Computed values

1. BaSF (space group Cmce, orthorhombic): DFT-r2SCAN V/N 24 Å3/atom [lab value: BaSF (C2/m): volume 22.68 Å³/atom (293 K, diffraction)]
2. Ni3Mg2O8 (space group R3m, rhombohedral), no spin: r2SCAN+U V/N 10 Å3/atom
3. VSbO4 (space group P21/m, monoclinic): r2SCAN+rVV10 V/N 15 Å3/atom
4. LiGePS (space group Pca21): DFT-r2SCAN V/N 20 Å3/atom
5. GeAs2Te4 (space group R-3m, rhombohedral): DFT-r2SCAN V/N 29 Å3/atom
6. Gd4CBi2 (space group I4/mmm, tetragonal): DFT-r2SCAN V/N 27 Å3/atom
7. FeNaO2 (space group C2/c, monoclinic): r2SCAN+U V/N 14 Å3/atom [lab value: FeNaO2 (Pna21): volume 13.60 Å³/atom (diffraction)]
8. Ca4Rh3Ir3Al2 (space group P-6m2): DFT-r2SCAN V/N 18 Å3/atom
9. Pt2USi2 (space group P4/nmm, tetragonal): DFT-PBEsol V/N 17 Å3/atom [lab value: volume 17.07 Å³/atom (diffraction)]
10. Pt2CsSe2 (space group R-3m, rhombohedral): HSEsol V/N 29 Å3/atom
11. LiPF6 (space group P312, trigonal): DFT-r2SCAN V/N 10 Å3/atom
12. Co4Sb5As3 (space group P1, triclinic): DFT-r2SCAN V/N 18 Å3/atom
13. Tl2LuYO4 (space group P2/m): HSE06+D3 V/N 16 Å3/atom
14. Cs2CuCoS2Cl (space group I-4m2): DFT-r2SCAN V/N 26 Å3/atom
15. PdBaGe2As (space group I4mm, tetragonal): DFT-r2SCAN V/N 22 Å3/atom
16. SnNiRh2 (space group Fm-3m, cubic): DFT-PBE V/N 15 Å3/atom [lab value: volume 14.44 Å³/atom (diffraction)]
17. Eu3Ge5 (space group P-62m, hexagonal): r2SCAN+rVV10 V/N 24 Å3/atom
18. MoN2Br2 (space group C2/m, monoclinic): rev-vdW-DF2 V/N 21 Å3/atom
19. AgMn2Li5P4 (space group I-4, tetragonal): DFT-r2SCAN V/N 16 Å3/atom
20. Mg2PbF6 (space group P4/mmm, tetragonal): DFT-HSE06 V/N 14 Å3/atom
21. PtCs2P2 (space group Cmcm, orthorhombic): DFT-PBE V/N 33 Å3/atom
22. Cs2Cr2OF5 (space group Fmm2): r2SCAN+U V/N 16 Å3/atom
23. SmOBr (space group P4/nmm, tetragonal): rev-vdW-DF2 V/N 21 Å3/atom [lab value: volume 20.50 Å³/atom (diffraction)]
24. BeK3F5 (space group Fm-3m, cubic): r2SCAN+rVV10 V/N 17 Å3/atom [lab value: BeK3F5 (P4/ncc): volume 15.38 Å³/atom (diffraction)]
25. BaSeF (space group C2/m, monoclinic): r2SCAN+rVV10 V/N 24 Å3/atom
26. WTi6MnO16 (space group Pmmm, orthorhombic): r2SCAN+U V/N 11 Å3/atom
27. L12 Co3Ta (space group Pm-3m, cubic): DFT-PBEsol V/N 12 Å3/atom [lab value: volume 12.36 Å³/atom (diffraction)]
28. BePd7Gd (space group F-43m, cubic): DFT-r2SCAN V/N 16 Å3/atom
29. AgSiF6 (space group P21, monoclinic): DFT-r2SCAN V/N 16 Å3/atom
30. Sr3Ta2V2O12 (space group P4/mmm): r2SCAN+U V/N 12 Å3/atom
31. NaMnO2 (space group Pnnm): r2SCAN+U+rVV10 V/N 11 Å3/atom [lab value: NaMnO2 (C2/m): volume 10.70 Å³/atom (diffraction)]
32. Mo4TiB15 (space group P-62m, hexagonal): DFT-PBE V/N 8 Å3/atom